DFT results

According to DFT (r2SCAN), RbMgMnF6 [Imma] has a magnetic moment of 0.00 μ_B/atom. At the DFT (LDA) level, Sb4SeTe5 [P1] (under biaxial strain of -1% in the (010) plane) shows a ΔE vs. the undeformed cell of 1.258 meV per atom and an average in-plane stress (tensile positive) of -0.673 GPa. At the DFT (r2SCAN) level, L12 Ni3Fe shows a magnetic moment of 1.31 μ_B/atom. Experiment gives it a saturation moment per atom of 1.22 μB (single crystal, 300 K, atomically ordered, volume magnetization). At the MACE-MPA-0 (machine-learned potential) level, Rb2NiTe2 [Immm] (uniaxially strained by +2% along [010], zero transverse strain) (remark: without LO-TO splitting) shows a highest Γ-point phonon frequency of 220 cm⁻¹. According to DFT (r2SCAN), Al2O3 [R3m] has a cell volume per atom of 9.0 Å3/atom. In the lab, Al2O3 (R-3c) shows a volume of 8.47 Å³/atom (diffraction). At the DFT-PBE level, B6N5P [Cm] (under biaxial strain of -1.2% in the (001) plane) (remark: doubtful) shows a direction-averaged hole mass mh (harmonic mean) of 0.326 m₀. At the DFT-PBEsol level, KInHf2O6 [P4/mmm] shows a cell volume per atom of 13.4 Å3/atom. At the PW91 level, Cs2MoZnF6 [Fm-3m] shows a D(E) averaged from about 0.2 eV below to about 0.2 eV above EF of 0.766 states/eV per atom, a spin polarization around the Fermi energy of 100 % and a maximum local spin moment of 1.669 μ_B. At the DFT-PBE level, MnVC2 [P-6m2] (remark: doubtful) shows an average Fermi velocity of 2.399 10⁵ m/s. At the MEAM (force field) level, CoAl3 [P-6m2] shows an elastic constant C44 of 45.27 GPa, a Poisson's ratio (Voigt–Reuss–Hill average) of 0.350, an isotropic aggregate VP of 6.397 km s⁻¹, a S-wave velocity of the polycrystalline material of 3.071 km s⁻¹ and an elastic Debye temperature θD of 418.3 K. At the r²SCAN+SOC level, HfTiN [Cmmm] (uniaxially strained by +2.4% along [010], zero transverse strain) shows a calculated band gap Eg of 0.00 eV. According to DFT-PBEsol, NbMoN2 [P-6m2] has a volumetric mass density of 8.900 g cm⁻³, an average nearest-neighbor distance of 2.163 Å, a lattice parameter a of 2.930 Å, a c-axis length of 5.443 Å and an average nearest-neighbor distance at the 6-coordinate Nb site of 2.188 Å. At the PET-OMAD-S (machine-learned potential) level, WC-type MoN [P-6m2] (remark: doubtful: it includes the strain energy of another functional's geometry) shows an E − E(P63/mmc) of 80.07 meV per atom. According to SevenNet-0 (machine-learned potential), β-Ti has an isotropic shear modulus μ (Hill approximation) of 7.10 GPa, a modulus of elasticity (Hill average) of 20.76 GPa, an elastic constant C11 of 96.98 GPa, an elastic constant C12 of 91.70 GPa and an elastic constant C44 of 13.40 GPa. In experiments on it, the shear modulus is 15.3 GPa (β (bcc), 1273 K, average computed from measured single-crystal constants). In experiments on Ti (P63/mmc), the Young's modulus is 110 GPa (annealed). According to HSE06@PBE, GeSi5N8 [R-3m] (-3% biaxial strain in the (0001) plane) has a calculated band gap Eg of 3.98 eV. According to DFT (r2SCAN), SnGe [R-3m] (under biaxial strain of +1% in the (0001) plane) has a lattice parameter a of 4.376 Å, a c-axis length of 21.39 Å, a volumetric mass density of 5.372 g cm⁻³, an average nearest-neighbor distance of 2.638 Å, a smallest first-neighbour distance of tin of 2.652 Å and a largest Sn–ligand distance in the first coordination shell of 2.763 Å. At the DFT-PBE level, CdHgBe2S4 [P3m1] shows an enthalpy of formation of -0.58 eV/atom. At the LAK level, Zr2AlC MAX phase shows a D(E) averaged from about 0.2 eV below to about 0.2 eV above EF of 0.286 states/eV per atom. At the DFT (LDA) level, WO3 [P4/nmm] shows a lattice parameter a of 5.305 Å, a c-axis length of 3.876 Å, a volumetric mass density of 7.057 g cm⁻³, an average nearest-neighbor distance of 1.829 Å, a smallest first-neighbour distance of tungsten of 1.769 Å and a largest W–ligand distance in the first coordination shell of 2.107 Å. In the lab, it shows a = 5.25, c = 3.915 Å (tetragonal, above 700 °C). In the lab, WO3 (P21/c) shows a density of 7.16 g/cm³ (crystalline, approximate). According to GFN1-xTB (tight binding), Al7Ga2P3As6 [Cm] (uniaxially strained by -4.5% along [100], zero transverse strain) has a ΔE vs. the undeformed cell of 17.30 meV per atom and an applied uniaxial stress (σ > 0 for tension) of -5.847 GPa. According to DFT-PBEsol, RbCuTiN2 [P-4m2] has a lowest ω_opt(Γ) (< 0 if imaginary) of 66.52 cm⁻¹. According to BLYP, TiMo2SnS8 [C2/m] (under biaxial strain of -0.8% in the (001) plane) has a D(E) averaged from about 0.4 eV below to about 0.4 eV above EF of 0.503 states/eV per atom. According to PET-MAD-S 1.6 (machine-learned potential), Ti4PdPt3Sn4 [P-43m] (remark: without LO-TO splitting) has a highest Γ-point phonon frequency of 250 cm⁻¹. At the DFT (r2SCAN) level, ZrSi3O8 [P3] (uniaxially strained by +1.6% along [0001]) shows a mean transverse normal strain of -0.384 %. At the PET-MAD-S 1.6 (machine-learned potential) level, Ti2TaVSi8 [C222] shows an isotropic shear modulus μ (Hill approximation) of 127.0 GPa, a modulus of elasticity (Hill average) of 297.1 GPa, a Poisson's ratio (Voigt–Reuss–Hill average) of 0.170, an isotropic aggregate VP of 7.534 km s⁻¹, a S-wave velocity of the polycrystalline material of 4.752 km s⁻¹ and an elastic Debye temperature θD of 652.4 K. At the SevenNet-l3i5 (machine-learned potential) level, In2GaPAs2 [Cm] shows an enthalpy of formation of -0.29 eV/atom. According to DFT-PBEsol, face-centered cubic Pd has a bulk modulus B of 213 GPa. When it is measured, the bulk modulus is 180.8 GPa (300 K). According to DFT-PBE, ScN [P63mc] (lattice parameters set to GaN values) has a calculated minimum vertical band gap of 3.043 eV. When unstrained ScN (rock-salt, Fm-3m) is measured, the smallest direct gap is 2.1 eV. According to PBE+D2, RuCoNi2 [R-3m] (remark: doubtful: it includes the strain energy of another functional's geometry) has an enthalpy of formation of 0.15 eV/atom. At the DFT-PBE level, Nb5Mn5Si6 [P31m] (6 GPa) shows a ΔV/V of -3.533 %. At the PET-OMAD-S (machine-learned potential) level, WMo [C2/m] (uniaxially strained by +1.5% along [010]) shows a cell volume per atom of 15.6 Å3/atom. At the DFT-PBE level, WTeSO9 [P3m1] (remark: doubtful) shows a D(E) averaged from about 0.4 eV below to about 0.4 eV above EF of 0.113 states/eV per atom.